Simulation summary

K2NiF4-type dicalcium silicate, +2% biaxial strain in (110), no Poisson relaxation by r2SCAN => elastic strain energy 10.33 meV/atom, average in-plane stress (σxx + σyy)/2 (tensile > 0) 7.870 GPa
HfZrN2 in #51, under biaxial strain of -3.6% in the (010) plane by PBE => electronic density of states near the Fermi level (within about 0.2 eV) 0.226 states/eV per atom, elastic strain energy 58.17 meV/atom, average in-plane stress (σxx + σyy)/2 (tensile > 0) -22.72 GPa
gallium arsenide (GaAs) in #194, fixed AlAs cell by r2SCAN (remark: without LO-TO splitting) => highest Γ-point phonon frequency 221 cm-1; vs expt.: unstrained GaAs (F-43m): highest zone-centre phonon 268.2 cm⁻¹ (far-infrared ellipsometry)
Bi6SSe4Te4, 2D form by r2SCAN (remark: doubtful) => EA 4.83 eV
Sr2RhO2S2 in #44, under biaxial strain of +3% in the (001) plane by PBE => longest center-to-vertex distance in the Sr coordination polyhedron 3.477 angstrom, out-of-plane strain ε⊥ for the (001) orientation -1.900 %
AlSb in F-43m, +1.6% uniaxial strain along [110], other dimensions held by PBE (remark: without LO-TO splitting) => highest Γ-point phonon frequency 302 cm-1; vs expt.: unstrained AlSb (F-43m): highest zone-centre phonon 319 cm⁻¹ (infrared reststrahlen reflectivity)
antifluorite sodium telluride by HSE06 => calculated bandgap 2.80 eV
rock-salt YSb in Fm-3m, on the lattice of YBi by PBEsol => electronic density of states near the Fermi level (within about 0.2 eV) 0.146 states/eV per atom